Computed values

[HSE12] Y6FeBi2 (P-62m), on the lattice of Y6FeSb2: computed bandgap energy = 0.00 eV
[SCAN] K2NiF4-type calcium orthogermanate (I4/mmm, no. 139): orientationally averaged effective hole mass (harmonic average) = 1.282 m₀, median of the optical transition energies = 9.832 eV
[r²SCAN] PuPd (Pnma, no. 62): cell volume per atom = 23.1 Å³/atom; vs experiment: volume = 22.66 Å³/atom (diffraction)
[GGA-PBEsol] TiW2NiSi4 (Pm): unit-cell edge length a = 4.794 Å, unit cell dimension b = 4.075 Å, c lattice constant = 5.651 Å, crystallographic density D_x = 9.004 g/cm³, avg. NN distance r_NN = 2.401 Å, conventional-cell β = 101.5 °
[HSE] AgHg₂InS₄ (Cm, no. 8) (remark: doubtful: it includes the strain energy of another functional's geometry): E_f = -0.36 eV atom⁻¹
[PET-OMat-S (machine-learned potential)] NbFe₂Ni₅ (I4/mmm, no. 139), fixed CrFe₂Ni₅ cell: Hill shear modulus = 91.40 GPa, VRH-averaged elastic modulus E = 240.3 GPa, elastic stiffness constant C11 = 364.6 GPa, elastic stiffness constant C12 = 105.7 GPa, elastic stiffness constant C13 = 175.8 GPa, elastic stiffness constant C33 = 300.9 GPa
[r²SCAN-L] ZrRuCoGa (F-43m, no. 216): cell volume per atom = 14.6 Å³/atom
[PET-OMat-S (machine-learned potential)] Co₃Ni₂Cu₂ (R3m, no. 160): elastic stiffness constant C44 = 64.20 GPa, Poisson's ratio ν_H in the Hill approximation = 0.305, longitudinal sound speed in the polycrystalline material = 5.592 km s⁻¹, polycrystalline shear wave velocity = 2.960 km s⁻¹, θ_D from the mean sound velocity = 441.8 K